* ZrCu16La7O32 [P1, No. 1]: r2SCANh formation energy -1.87 eV per atom
* quartz-type boron arsenate [P3_121, No. 152]: DFT-r2SCAN bulk modulus 87 GPa [expt.: BAsO4 (I-4): bulk modulus = 49 GPa (powder, high-pressure X-ray diffraction)]
* In4CdSb4Te [P1, No. 1]: r2SCAN+rVV10 density 5.66 g/cm³, energy above competing phases 30 meV/atom, cohesive energy 2.78 eV/atom
* Mo7WSe16 [Cm, No. 8]: r2SCAN+rVV10 formation energy -0.74 eV per atom
* Sn2Ir2Sr3 [Pbcm, No. 57]: DFT-r2SCAN bulk modulus 62 GPa
* CoNiSb6 [C2/m]: r2SCAN+rVV10 volume 23.4 Å³ per atom
* CoBa3O5 [I4/mcm, No. 140]: DFT-r2SCAN formation energy -2.41 eV per atom
* ZrRb2Te3 [P2_1/c, No. 14]: DFT-r2SCAN volume 39.8 Å³ per atom